Computed values

Compound	Symmetry	System	Functional	Remark	Result	experiment
TiPd$_2$	I4/mmm	-	MS0	-	N(E) within ~0.4 eV of E$_F$ 0.606 states/eV per atom	-
CaHfV$_2$O$_8$	I$\bar{4}$m2	-	DFT-r2SCAN	-	computed minimum vertical band gap 2.932 eV	-
TiTa$_6$Nb$_2$(11$\bar{2}$0) surface	P$\bar{3}$m1	slab thickness = 9.2 Å	HSEsol	doubtful	N(E) within ~0.2 eV of E$_F$ 0.996 states/eV per atom	-
mercury selenide (HgSe)	Pnma	two-dimensional crystal, number of layers: 1	HLE16	-	electron affinity (EA) 4.9 eV	-
SrRuPF	P4/nmm	-	PET-MAD-S 1.6 (machine-learned potential)	-	B$_0$ 84 GPa	-
In$_4$Ga$_3$Sb$_7$	Imm2	-	optPBE-vdW	-	computed occupied-unoccupied gap 0.000 eV	-
TiNb$_2$Mo$_3$	Cmm2	-	DFT-HSE06	-	N(E) within ~0.2 eV of E$_F$ 0.788 states/eV per atom	-
TaW$_2$SnS$_8$	-	selenium at the sulfur position (next to 3 W) in a sheet, on 1 of 32 sublattice sites	DFT-PBEsol	doubtful	work function 5.8 eV	-
PdAuIn(11$\bar{2}$0) surface	R$\bar{3}$m	slab thickness = 8.8 Å	SevenNet-0 (machine-learned potential)	-	E$_{surf}$ 0.7 J/m²	-
SrTcO$_3$	C2/m	-	HISS	-	computed band gap E$_g$ 2.1 eV	-
Y$_4$Sc$_3$(100) surface	I4/mmm	slab thickness = 8.5 Å	DFT-PBEsol	-	work function 3.1 eV	-
InGa$_2$P$_3$	P2	neutral gallium monovacancy (site 3 of 3), pure-element reservoirs, 24-atom supercell	DFT-r2SCAN	-	formation enthalpy 4.6 eV	-
In4Ga2PAs5	Pm	neutral As vacancy (site 3 of 5), 24-atom cell	DFT-r2SCAN	-	mean radial shift ⟨Δr⟩ of the defect's first neighbours (negative if inward) -0.162 Å; maximum atomic displacement in the host lattice 0.492 Å	-
copper cadmium germanium selenide (Cu$_2$CdGeSe$_4$)	Pc	-	DFT-r2SCAN	-	computed largest eigenvalue gap in the neighborhood of the Fermi level 0.476 eV; computed occupied-unoccupied gap 0.197 eV	Cu2CdGeSe4 (tetragonal stannite, I-42m): band gap = 1.2 eV (single crystal, 300 K, optical absorption)
WMo$_9$Ge$_4$Si$_2$	P1	neutral tungsten-on-molybdenum antisite defect (site 2 of 8), 32-atom host supercell	DFT-r2SCAN	-	mean radial shift ⟨Δr⟩ of the defect's first neighbours (negative if inward) 0.000 Å; maximum atomic displacement in the host lattice 0.015 Å	-
CaMn$_2$Bi$_2$	P2$_1$/m	-	DFT-r2SCAN	not the ground state	E$_f$ -0.3 eV/atom	-
PdGeBi(100) surface	C2/m	slab thickness = 8.8 Å	DFT-HSE06	-	work function 4.3 eV	-
Rh$_2$Co$_3$	R$\bar{3}$m	-	MS-PBEl	-	N(E) within ~0.2 eV of E$_F$ 0.913 states/eV per atom; spin polarization near the Fermi level -55.21 %; largest local spin magnetic moment μ$_{spin}$ 2.102 μB	-
ZrSn$_2$S$_2$Se$_4$	Cm	-	PET-MAD-S 1.6+D3(BJ) (machine-learned potential)	-	E$_f$ -0.9 eV/atom	-
Na$_3$LuCl$_6$(10$\bar{1}$0) surface	R$\bar{3}$	slab thickness = 8.1 Å	DFT-PBEsol	-	ionization potential (IP) 6.9 eV	-
Sc$_6$N$_5$	C2/m	-	vdW-DF3-opt1	-	computed band gap E$_g$ 0.0 eV	-
Nb$_6$Mo$_5$Mn(001) surface	Immm	slab thickness = 13.4 Å	HISS	-	work function 4.7 eV	-
ScNi$_6$Ge$_4$	P$\bar{6}$m2	indium at the germanium position (9-fold site), on 1 of 12 sublattice sites	DFT-PBEsol	-	energy of substitution 1.6 eV	-
GeSi11C2	Cm	neutral C vacancy (site 1 of 2), 28-atom cell, from the pure elements	DFT-r2SCAN	doubtful: a label or description may not fit the structure that was computed	formation enthalpy 1.1 eV	-
cobalt(III) chloride (CoCl$_3$)	P$\bar{3}$1m	two-dimensional crystal, N = 4 layers	DFT-HSE06	-	computed band gap E$_g$ 3.4 eV	-
Ti$_2$NbIn(110) surface	Fm$\bar{3}$m	slab thickness = 11.6 Å	DFT-r2SCAN	-	N(E) within ~0.2 eV of E$_F$ 1.050 states/eV per atom	-
Ba$_2$ZnO$_3$	C2/c	scandium at the barium position (site 2 of 2), on 1 of 8 sublattice sites	DFT-HSE06	-	computed largest eigenvalue gap in the neighborhood of the Fermi level 4.034 eV; computed occupied-unoccupied gap 0.000 eV	-
ThAsS	P4/nmm	(100) surface, 6.0 Å film	r2SCAN+SOC	-	work function 3.4 eV	-
HfTi2Te6	-	neutral Hf vacancy in a sheet, 36-atom cell, from the pure elements	DFT-PBEsol	-	formation enthalpy 4.3 eV	-
SrB$_2$C$_2$(101) surface	I4/mcm	slab thickness = 8.9 Å	GAM	-	E$_{surf}$ 1.1 J/m²	-
Y$_2$TeSe(11$\bar{2}$0) surface	P6$_3$/mmc	slab thickness = 6.1 Å	DFT-PBEsol	-	mean nearest-neighbour distance 2.787 Å; extent of the slab's atomic coordinates along the surface normal 4.481 Å; shortest nearest-neighbor distance 2.680 Å	-
NbSe2	P63/mmc	P substituting for Se (site 2 of 2), 1 in 32	rev-vdW-DF2	doubtful: the cells may differ in a second way, such as a distortion that only some of them made, so their differences needn't come from the stated change	N(E) within ~0.4 eV of E$_F$ 0.612 states/eV per atom	-